Calculated properties

Crystal  Symmetry  Functional  Theoretical band gap [eV]  measured
BaSiBi2  P2_1  r2SCAN  0.00  -
Nb2Cr4C3  Amm2  r2SCAN  0.00  -
CuMgFeO3  Cc  r2SCAN+U  0.77  -
ordered Mg0.25Zn0.75O  Cm  HSE06  3.08  Mg0.25Zn0.75O (alloy, P63mc): band gap 3.83 eV (film, optical absorption)